First-principles data

- tetragonal Ti₂Ta₅Nb (space group I4/mmm, #139): TM density of states within about 0.2 eV of the Fermi level 1.604 states/eV per atom
- rhombohedral KRhSe₂ (space group R-3m, #166): PBEsol+DMFT largest lasting moment of a d shell in the paramagnet 0.000 μB, largest instantaneous moment of a d shell 1.169 μB
- CdTiSO6 (space group P312): DFT-LDA volume 10.4 Å³ per atom
- tetragonal Sr₄PbTe₅ (space group I4/mmm, #139): GW (G0W0 from HSE06) calculated smallest direct gap 2.131 eV
- monoclinic Ti₃S₅Se (space group Cm, #8): DFT-LDA (remark: doubtful: it includes the strain energy of another functional's geometry) formation energy -1.39 eV per atom
- rhombohedral Ga₅Al₂SbAs₆ (space group R3m, #160): HISS+SOC volume 23.3 Å³ per atom
- orthorhombic CsHO (space group Cmc2₁, #36): DFT (PBEsol) volume 17.5 Å³ per atom
- chalcopyrite ZnSiAs2 (space group I-42d), at 1 GPa: r2SCAN meta-GGA lattice constant a 5.582 Å, lattice constant c 10.88 Å, density 4.766 g/cm³, mean distance to the nearest neighbour 2.377 Å, shortest distance from Si to its first shell of neighbours 2.357 Å, longest distance from Si to its first shell of neighbours 2.357 Å [measured: ZnSiAs2 (chalcopyrite, I-42d) at ambient pressure: a = 5.61, c = 10.88 Å (298 K), density 4.7 g/cm³]
- CaTi2Ir2 (space group I4/mmm): r2SCAN meta-GGA volume 19.4 Å³ per atom
- orthorhombic La₄CuIn₃ (space group Pmm2, #25), -0.5% [010] uniaxial strain: HISS+SOC calculated band gap 0.00 eV
- orthorhombic HfNbV₂C₄ (space group Cmmm, #65): DFT (PBEsol) volume 10.3 Å³ per atom
- rhombohedral Cd₃S₂Te (space group R3m, #160): DFT-LDA calculated band gap 0.00 eV
- trigonal InAl₅N₆ (space group P31m, #157): r2SCAN meta-GGA elastic constant C33 372.6 GPa, elastic constant C44 106.8 GPa, Poisson's ratio (Hill average) 0.254, Vickers hardness (empirical estimate) 17.76 GPa, longitudinal speed of sound in a polycrystal 9.266 km/s, transverse speed of sound in a polycrystal 5.324 km/s
- orthorhombic Ir₆Cu₃MgZn₂ (space group Cmm2, #35): PET-OMAD-S (machine-learned potential) transverse speed of sound in a polycrystal 2.686 km/s, elastic Debye temperature 372.0 K
- orthorhombic Ca₂PF (space group Pmmn, #59): MS0 volume 21.6 Å³ per atom
- monoclinic magnesium tungstate (space group C2/c, #15): HSE06 hybrid DFT calculated band gap 5.32 eV [measured: MgWO4 (wolframite, monoclinic, P2/c): band gap 4.06 eV]
- orthorhombic LaBiSc₂O₆ (space group Imm2, #44): optB88-vdW formation energy -3.29 eV per atom
- Cu2InGaO4 (space group P2/m): r2SCAN meta-GGA (remark: doubtful) hole mass (harmonic mean over directions) 1.188 m_e
- orthorhombic carbon dioxide (space group Pna2₁, #33): HSE06 hybrid DFT calculated band gap 9.88 eV
- orthorhombic HfTaNbC₂ (space group Imm2, #44): PBEsol+DMFT largest lasting moment of a d shell in the paramagnet 0.020 μB, largest instantaneous moment of a d shell 1.675 μB, mass enhancement of the quasiparticles 1.031
- monoclinic BaSrAg₂Se₃ (space group Cm, #8): HISS+SOC (remark: doubtful: it includes the strain energy of another functional's geometry) energy of mixing from Ba2Ag2Se3 and Sr2Ag2Se3 in the C2/m structure 8.064 meV/atom
- cubic Mn₃Rh (space group Pm-3m, #221), (001)-plane biaxial strain: +0.75%: MACE-MPA-0 (machine-learned potential) lowest optical phonon at the zone centre (negative if imaginary) 118.9 cm⁻¹
- trigonal RbPtO₆I (space group P312, #149): r2SCAN meta-GGA volume 16.6 Å³ per atom
- LaRh2In2B (space group P4/mmm): r2SCAN meta-GGA formation energy -0.57 eV per atom